Formula & Symmetry & System & Method & Result & observed \\
\hline
Ga$_{2}$Ir$_{3}$Sc(131) surface & Cmmm & - & r²SCAN & specific surface energy 1.60 J m⁻² & - \\
Cr$_{11}$Se$_{18}$ & P2/m & - & r²SCAN & formation energy from the elements -0.72 eV/atom & - \\
C15 TiFe2 & Fd-3m & - & r²SCAN & largest local moment 2.49 Bohr magnetons; μ_0M_s 0.99 T; magnitude of the spin polarization at the Fermi level 6 % & TiFe2 (P63/mmc): ordered moment = 1.4 μB (for Fe, the largest, on the 6h site, at 4 K) \\
BeLiSb(210) surface & F-43m & - & r2SCAN+rVV10 & specific surface energy 1.10 J m⁻² & - \\
Tl$_{2}$Si$_{2}$O$_{7}$(110) surface & C2/m & - & HSE06, as a correction to r2SCAN+rVV10 & ionization energy I from DFT-HSE06 7.87 eV; HSE06 electron affinity of the most stable surface 5.21 eV & - \\
Hf6MnOs5 & Immm & (121) surface, no spin & r²SCAN & specific surface energy 3.11 J m⁻² & - \\
Bi$_{3}$Ba$_{7}$(103) surface & I4/mmm & - & r2SCAN+rVV10 & specific surface energy 0.46 J m⁻² & - \\
GaHf4S8 & R-3m & - & r²SCAN & shear modulus of elasticity 23 GPa; Young's modulus E 54 GPa & - \\
GaS & R-3m & - & HISS & theoretical bandgap energy E$_{g}$ from HISS 2.72 eV; theoretical difference between the lowest direct and fundamental band gaps (E$_{dir}$ − E$_{g}$) in HISS 0.36 eV & GaS (3-layer polytype, R-3m): band gap = 2.55 eV (film, room-temperature photoluminescence) \\
cadmium pyroniobate & I4$_{1}$md & - & r²SCAN & total magnetic moment per atom 0.00 μB per atom & - \\
Li4Ir3Al5 & Imm2 & - & r²SCAN & shear modulus of elasticity 60 GPa; Young's modulus E 155 GPa & - \\
Nb$_{8}$SnO$_{21}$ & P2/c & - & r²SCAN & average volume per atom 12.4 Å³ per atom & - \\
InP & P42/mnm & - & a learned potential, on slabs that it relaxed and DFT didn't & mean surface energy γ of the equilibrium morphology (slabs relaxed by ML force field, not by DFT) 0.70 J m⁻²; Wulff area fraction of the main facet family from slabs relaxed with a machine-learning potential but not with DFT 43 %; Wulff shape flatness (MLIP-relaxed slabs, no DFT relaxation) 1; Wulff shape elongation (MLIP-relaxed slabs, no DFT relaxation) 1.26; Wulff shape sphericity (MLIP-relaxed slabs, no DFT relaxation) 0.91 & - \\
Cd$_{3}$Mg$_{2}$Se$_{5}$ & I-4m2 & - & r2SCAN+rVV10 & bulk modulus B 53 GPa & - \\
PtNiSi$_{2}$ & P2$_{1}$/m & - & r²SCAN & theoretical density 9.51 g/cm³; energy relative to competing phases -7 meV per atom; E$_{coh}$ per atom 5.51 eV/atom; electronic density of states at the Fermi level N(E$_{F}$) 0.34 per eV per atom & - \\
SnNi$_{2}$Sb & P-6m2 & - & r²SCAN & average volume per atom 17.0 Å³ per atom & - \\
VCuRb$_{2}$Te$_{4}$ & Fddd & - & r2SCAN+rVV10 & total magnetic moment per atom 0.00 μB per atom & - \\
Zn$_{2}$Mg$_{4}$As$_{2}$Te$_{3}$(101) surface & I-4m2 & - & r2SCAN+rVV10 & specific surface energy 0.50 J m⁻² & - \\
CuYSb(10-12) surface & P6$_{3}$/mmc & - & r²SCAN & specific surface energy 1.16 J m⁻² & - \\
Hf2TiO6 & P-1 & - & r²SCAN & bulk modulus B 180 GPa & - \\
Li12WMo5O24 & P1 & - & HSE & theoretical band gap 6.16 eV & - \\
V$_{2}$PaSi$_{2}$C(104) surface & I4/mmm & - & r²SCAN & specific surface energy 2.02 J m⁻² & - \\
VAg$_{2}$KO$_{4}$ & I-42d & - & r2SCAN+rVV10 & theoretical density 5.42 g/cm³; E$_{coh}$ per atom 4.54 eV/atom & - \\
CdBe4Te5 & I-4m2 & interstitial H & the study of a defect (r2SCAN, against HSE06's band edges) & mid-gap defect formation energy in the most favourable chemical-potential limit 1.55 eV & - \\